Computed values

RPBE+D3 predicts that the (10-10) wurtzite gallium(III) nitride surface (P63mc, no. 186) (8.4 Å thick) has an electron affinity of 3.98 eV. Measurements on the (10-10) surface of GaN (P63mc) find an electron affinity of 4.06 eV ((10-10) face, scanning tunnelling spectroscopy in vacuum).
HSE06@PBE predicts that the (11-20) surface of K4ZnP2 (R-3m) (5.7 Å film) has an electron affinity of 1.43 eV.
PBE+D3(BJ) predicts that the (11-20) rhombohedral NaSbSeTe surface (R3m, no. 160) (8.4 Å thick) has an electron affinity of 3.49 eV.
HSE06@PBE predicts that a nanosheet of bismuth trisulfide (Bi2S3) has an electron affinity of 4.19 eV.
LDA predicts that a sheet of TiSn3Se8 (P2/m) (2 layers) has an electron affinity of 5.95 eV.
PBEsol predicts that the (11-20) rhombohedral Li3AgPCl surface (R3m, no. 160) (14.2 Å thick) has an electron affinity of 2.83 eV.
PBE predicts that the (010) monoclinic Si2GeN4 surface (P21/m, no. 11) (6.0 Å thick) has an electron affinity of 4.62 eV.
HSE06 gives the (11-20) trigonal Ge3SSeTe surface (P3m1, no. 156) (5.9 Å thick) an electron affinity of 4.02 eV.
LDA gives a nanosheet of 3R-molybdenum(IV) sulfide (R3m, no. 160) (4 ML) (remark: doubtful) an electron affinity of 4.49 eV. In experiments on MoS2 (P63/mmc), the electron affinity is 4 eV.
r2SCAN predicts that the (110) surface of zinc-blende AlAs (F-43m) (8.1 Å film) has an electron affinity of 4.16 eV. In the lab, AlAs (F-43m) shows an electron affinity of 3.5 eV (approximate value).
PW91 gives the (11-20) surface of Sc3AlN4 (R-3m) (6.3 Å film) an electron affinity of 2.40 eV.
PBE+SOC predicts that a (001)-oriented slab of zirconium oxide (ZrO2) (thickness ≈ 8 Å, S substituted for the outermost O) has an electron affinity of 4.99 eV.
PBE+D3(BJ) predicts that a nanosheet of tetragonal lanthanum oxyiodide (LaOI) (P4/nmm, no. 129) (2 ML) has an electron affinity of 3.18 eV.
PBE gives the (11-20) surface of In2PSb (P3m1) (8.7 Å film) an electron affinity of 3.83 eV.
HSE06 predicts that a nanosheet of Sn3GeS5Se3 (remark: doubtful) has an electron affinity of 5.09 eV.
r2SCAN predicts that the (100) surface of YSc5N6 (C2/m) (6.9 Å film) has an electron affinity of 3.27 eV.
rev-vdW-DF2 predicts that a nanosheet of rhombohedral GeBi2Te4 (R3m, no. 160) (thickness 1 layer) (remark: doubtful) has an electron affinity of 4.42 eV.
PBE+D3(BJ) predicts that Cl substituting for I (2-fold site) in a sheet of TeI (1 in 16) has an electron affinity of 4.60 eV.
PBEsol gives the (010) surface of HfZrO4 (Pmmn) (8.9 Å film) an electron affinity of 2.07 eV.
r2SCAN+D3(BJ) predicts that a nanosheet of hexagonal gallium(II) selenide (GaSe) (P-6m2, no. 187) (3 ML) has an electron affinity of 3.82 eV. Experimentally, GaSe (phase not stated) has an electron affinity of 3.35 eV.
WC predicts that the (10-10) surface of wurtzite CdSe (P63mc) (14.9 Å film) has an electron affinity of 4.58 eV. In experiments on CdSe (P63mc), the electron affinity is 4.87 eV (photoemission ionisation energy minus band gap).
PBE predicts that a nanosheet of Ga2SeS (remark: doubtful) has an electron affinity of 3.90 eV.
r2SCAN gives the (100) tetragonal KAg2AsO4 surface (I-42m, no. 121) (5.9 Å thick) an electron affinity of 4.20 eV.
AM05 gives the (001) monoclinic SiGe surface (C2/c, no. 15) (d_slab = 11.1 Å, hydrogen termination) an electron affinity of 3.53 eV.